Within r2SCAN, Hf5NbC6 [C2/m] (-1.2% biaxial strain in the (001) plane) is found to have a lattice parameter a of 5.570 Å, a lattice constant b of 9.651 Å, a cell length c of 5.662 Å, a ρ of 12.21 g/cc, an average nearest-neighbour interatomic distance of 2.273 Å and a minimum first-shell coordination distance d_min of Hf of 2.288 Å.

NZr [#194] was studied in PET-OMAD-S (machine-learned potential) (remark: without LO-TO splitting), where its highest-frequency Γ mode without LO–TO splitting equals 630 1/cm.

SiGe [Ama2] was studied in PBE0, where its calculated energy gap equals 1.72 eV. Experiment gives Si0.5Ge0.5 (alloy, amorphous) an optical gap of 1.45 eV (film, hydrogenated a-Si,Ge:H, about 50 at.% Ge, glow discharge, Tauc plot).

Within PBE, HfWN2 [P-6m2] (+1.2% biaxial strain in the (0001) plane) is found to have an electronic DOS in a window of about ±0.2 eV centered on the Fermi energy of 0.351 states/eV per atom, an average Fermi velocity of 2.746 10⁵ m/s, an energy relative to the unstrained structure of 5.160 meV atom⁻¹ and a mean biaxial stress (tension positive) of 6.240 GPa.

Within PBE, Zr2MoRh3 [R-3m] (+3% biaxial strain in the (0001) plane) is found to have an electronic DOS in a window of about ±0.2 eV centered on the Fermi energy of 1.022 states/eV per atom, an energy relative to the unstrained structure of 29.36 meV atom⁻¹ and a mean biaxial stress (tension positive) of 8.785 GPa.

Within PET-MAD-S 1.6 (machine-learned potential), AsBaNiO₆Sr [#216] (uniaxial [001] strain of +2%) is found to have an energy relative to the unstrained structure of 0.867 meV atom⁻¹ and a σ (uniaxial, tension positive) of 0.663 GPa.

Within LDA (VWN), TaZn₂ [#227] (uniaxially strained by +1% along [111], zero transverse strain) (remark: doubtful: it includes the strain energy of another functional's geometry) is found to have an energy relative to the unstrained structure of 11.52 meV atom⁻¹.

HLi [#225] ((111) in-plane biaxial strain of -2%) was studied in HSE06@PBE, where its calculated energy gap equals 3.94 eV.

MoN₆W₅ [#25] (+2.25% shear deformation between [010] and [001]) was studied in PW91, where its electronic DOS in a window of about ±0.4 eV centered on the Fermi energy equals 0.469 states/eV per atom.

A sheet of GeS₂Sc₂Te₂ (in-plane strain: -1%, biaxial) was studied in HSE06 (remark: doubtful), where its work function Φ equals 5.31 eV.

AlMgRh₂ [#225] was studied in PW91, where its average volume per atom equals 14.3 Å³/atom.

ordered In₀.₅Ga₀.₅N [#115] was studied in WC, where its B0 equals 149 GPa.

CuPt-type In₀.₅Ga₀.₅P ((101̄0) in-plane biaxial strain of -2.4%) was studied in GFN1-xTB (tight binding), where its wavenumber of the lowest-lying optical phonon at the Brillouin zone centre (negative if imaginary) equals 45.89 1/cm.

fcc Ti was studied in revPBE, where its C44 equals 60.26 GPa, its Poisson's ratio νH in the Hill approximation equals 0.343, its aggregate compressional wave velocity VP equals 5.858 km/s, its polycrystalline transverse sound velocity equals 2.862 km/s and its elastic-constant Debye temperature TD equals 367.4 K. Experiment gives Ti (P63/mmc) a Poisson's ratio of 0.32 (polycrystal, 295 K), a longitudinal speed of sound of 6.1 km/s (isotropic) and a transverse speed of sound of 3.12 km/s (commercially pure). Experiment gives Ti (hcp, P63/mmc) a Debye temperature of 425 K (calorimetric, low-temperature limit, critically evaluated).

Within PET-OMat-S (machine-learned potential), CoNi₃ [#123] is found to have a wavenumber of the lowest-lying optical phonon at the Brillouin zone centre (negative if imaginary) of 203.2 1/cm.

C₄TaV₃ [#187] was studied in MACE-MPA-0 (machine-learned potential) (remark: without LO-TO splitting), where its highest-frequency Γ mode without LO–TO splitting equals 638 1/cm.

HfMoS4 [P-6m2] was studied in PBE+D3(BJ), where its isotropic shear modulus μ (Hill approximation) equals 26.38 GPa, its Young's modulus (Voigt–Reuss–Hill average) equals 67.88 GPa, its C11 equals 171.8 GPa, its C12 equals 68.66 GPa, its C13 equals 9.10 GPa and its C33 equals 56.37 GPa.

Cl₆TeTl₂ [#225] (uniaxial [001] strain of +1%) was studied in LDA, where its ρ equals 5.361 g/cc, its average nearest-neighbour interatomic distance equals 2.721 Å, its minimum first-shell coordination distance d_min of Te equals 2.515 Å, its d_max from Te to its first coordination shell equals 2.521 Å and its mean lateral strain ε_lat equals -0.342 %.

Within PBE+D3(BJ), ordered Mo₀.₇₅W₀.₂₅Se₂ [#44] (remark: doubtful) is found to have an electron effective mass m* of 0.51 m_e.

Within MS2, a sheet of WSSe (remark: doubtful) is found to have an electron affinity (EA) of 4.09 eV.

Within MACE-MPA-0 (machine-learned potential), 1H-AlCaSi [#187] ((0001) in-plane biaxial strain of +0.5%) is found to have an average volume per atom of 22.5 Å³/atom.

Within PBE+D3(BJ), LiAsBr4 [C2/m] is found to have an electron effective mass m* of 0.54 m_e.

AsLi₂O₆Ta [#148] (in the Li₂TaNbO₆ lattice) was studied in revTPSS, where its calculated lowest direct band-gap energy E_dir equals 2.510 eV.

Mo₂S₈VW [#156] was studied in r2SCAN (remark: doubtful: it includes the strain energy of another functional's geometry), where its ΔHf equals -0.99 eV/atom.

ordered Sn₀.₅Ge₀.₂₅Si₀.₂₅ [#115] ((001) in-plane biaxial strain of +0.5%) was studied in MACE-MPA-0 (machine-learned potential), where its average volume per atom equals 27.9 Å³/atom.

TiTaN2 [P4/mmm] was studied in PET-OMAD-S (machine-learned potential), where its relative energy vs. the R3̄m polymorph equals 6.77 meV atom⁻¹.

ordered AlSe₀.₇₅S₀.₂₅ [#156] (in the Ga₄Se₃S lattice) was studied in rSCAN, where its calculated energy gap equals 1.33 eV.

A sheet of ordered W₀.₅Mo₀.₅S₂ (in-plane strain: -1.5%, biaxial) was studied in PBEsol, where its electron affinity (EA) equals 4.01 eV.

ordered W₀.₂₅Mo₀.₇₅ [#123] was studied in PET-OMat-S (machine-learned potential), where its isotropic shear modulus μ (Hill approximation) equals 121.4 GPa, its Young's modulus (Voigt–Reuss–Hill average) equals 315.1 GPa, its C11 equals 415.8 GPa, its C12 equals 200.9 GPa, its C13 equals 161.6 GPa and its C33 equals 454.7 GPa.

Co₃Ni₂Si₁₀ [#166] ((112̄0) in-plane biaxial strain of -4.5%) was studied in PET-OMat-S (machine-learned potential), where its average volume per atom equals 12.3 Å³/atom.

Sr3CaSe4 [Cmmm] was studied in PBE, where its wavenumber of the lowest-lying optical phonon at the Brillouin zone centre (negative if imaginary) equals 68.11 1/cm.

Co4SiGe3 [R3] was studied in PBEsol, where its average volume per atom equals 11.6 Å³/atom.